ordered GaP0.25As0.75 (Pmm2), same cell size and shape as Al4PAs3 / GFN1-xTB (tight binding) / lowest zone-center optical phonon frequency (negative if imaginary) 45.81 cm-1
ordered Mg0.8Zn0.2O (I4/mmm) / rigid-ion Morse (force field) / lowest zone-center optical phonon frequency (negative if imaginary) 127.5 cm-1
PbCsF3 (R3c) / PBE / formation enthalpy -2.5 eV per atom
ordered Mg0.5Zn0.5O (P3m1), +1% equibiaxial strain in (0001) / LDA (remark: without LO-TO splitting) / top zone-centre optical mode 552 cm-1
ordered GaAs0.5Sb0.5 (P-4m2) / WC / DOS near EF (about ±0.2 eV) 0.402 states/eV per atom
TiTaN2 (P-6) / optB88-vdW / DOS near EF (about ±0.4 eV) 0.367 states/eV per atom
ferroelectric TaLiO3 / PBE (remark: doubtful) / CBM effective mass 1.01 m_0
BaO (P4/nmm) / r²SCAN+rVV10 (remark: without LO-TO splitting) / top zone-centre optical mode 306 cm-1; vs expt.: BaO (Fm-3m): highest zone-centre phonon = 146 cm⁻¹ (infrared TO mode)